First-principles data

SnSi5Ge6 in P3m1 by r2SCAN meta-GGA → volume 22 Å^3/atom
MgZnSe2 in P3m1 by DFT (PBEsol) → ΔE_f -0.9 eV per atom
yttrium orthotantalate (YTaO4) in P-4m2, P = 8 GPa by DFT-LDA → computed E_g^dir 2.790 eV; vs experimental value: YTaO4 (C2/c) at ambient pressure: optical gap = 5.0 eV (single crystal, absorption edge from Tauc plots of polarized transmittance)
AlGa2N3 in Cc by PBE+D3(BJ) (remark: doubtful: it includes the strain energy of another functional's geometry) → ΔE_f -0.9 eV per atom
H2InFeO4 in Pm by MACE-MPA-0 (machine-learned potential) (remark: not the ground state) → softest optical mode frequency at q = 0 (negative if unstable) 119.3 1/cm
PbHgZnS3 in P3m1 by MACE-MPA-0 (machine-learned potential) → elastic modulus C11 54.50 GPa, elastic modulus C12 33.93 GPa, elastic modulus C13 28.16 GPa, elastic modulus C33 77.01 GPa, elastic modulus C44 -13.08 GPa
Cu5W in P6322, P = 9 GPa by r2SCAN meta-GGA → volume 12 Å^3/atom
Cs2ClBr in P4/mmm, (001) in-plane biaxial strain of -3% by r2SCAN meta-GGA → volume 36 Å^3/atom
strontium hydride fluoride (SrHF) in F-43m, (001) in-plane biaxial strain of +1.5% by DFT (PBEsol) → computed band gap 4.3 eV
rock-salt titanium mononitride by AM05 → density of states N(E) averaged over approximately E_F ± 0.2 eV 0.403 states/eV per atom, mean Fermi velocity ⟨v_F⟩ 7.323 10⁵ m/s
MnO2 in Fd-3m by CHGNet 0.3.0 (machine-learned potential) (remark: not the ground state) → bulk modulus K 66 GPa; vs experimental value: MnO2 (pyrolusite, P42/mnm): bulk modulus = 260 GPa (isothermal)
Si3Ge3N8 in R3, +1.5% uniaxial strain along [0001] by PBE+D3(BJ) (remark: doubtful) → m_h* (harmonic average over directions) 1.331 m_0
SiZr2GeO8 in Pmm2 by PBE+D3(BJ) → volume 11 Å^3/atom
Bi2Co2BaO in P4/mmm, (001) in-plane biaxial strain of -1.5% by DFT (PBEsol) → net magnetization 0.5 μB/atom
silicon dioxide (SiO2) in C2, (001) in-plane biaxial strain of -0.75% by DFT (PBE) → computed E_g^dir 5.684 eV; vs experimental value: unstrained SiO2 (P42/mnm): optical gap = 8.75 eV (single crystal, 290 K, optical absorption threshold)
zircon-type ScPO4 in I41/amd, +0.75% uniaxial strain along [110] by DFT (PBEsol) → low-frequency dielectric constant 11
rock-salt CrN in Fm-3m by DFT (PBE) (remark: not the ground state) → net magnetization 1.2 μB/atom
Co2HfPt2 in I4/mmm by DFT (PBE) → computed band gap 0.0 eV
HfMnLa2O6 in P4/mmm by DFT (PBEsol) → a-axis lattice constant 3.993 Å, cell parameter along the c axis 7.888 Å, volumetric mass density 8.017 g/cm^3, nearest-neighbor distance averaged over all atoms 2.098 Å
HfTaVSi6 in P2 by MACE-MPA-0 (machine-learned potential) → bulk modulus K 189 GPa
ferrous titanate (FeTiO3) in R3c by DFT (PBE) → volumetric mass density 4.812 g/cm^3, nearest-neighbor distance averaged over all atoms 1.944 Å, a-axis lattice constant 5.124 Å, cell parameter along the c axis 13.81 Å, ⟨d⟩ from the Fe site to its 6 NNs 2.091 Å; vs experimental value: density = 4.9 g/cm³ (wangdaodeite (LiNbO3 type)), a = 5.124, c = 13.747 Å (LiNbO3-type, hexagonal setting, synchrotron powder XRD)
SiSb2O7 in P63/m by DFT (PBE) → polycrystalline shear modulus in the Voigt-Reuss-Hill approximation 18.10 GPa, Young's modulus E in the Hill approximation 48.38 GPa, elastic modulus C11 74.04 GPa, elastic modulus C12 53.78 GPa, elastic modulus C13 19.58 GPa
Hf2Ti5N7 in C2/m, C2/m order with 52% unlike pairs by LDA (VWN) → density of states N(E) averaged over approximately E_F ± 0.4 eV 0.420 states/eV per atom
Cd2SeTe in P-4m2 by DFT (PBE) → volume 33 Å^3/atom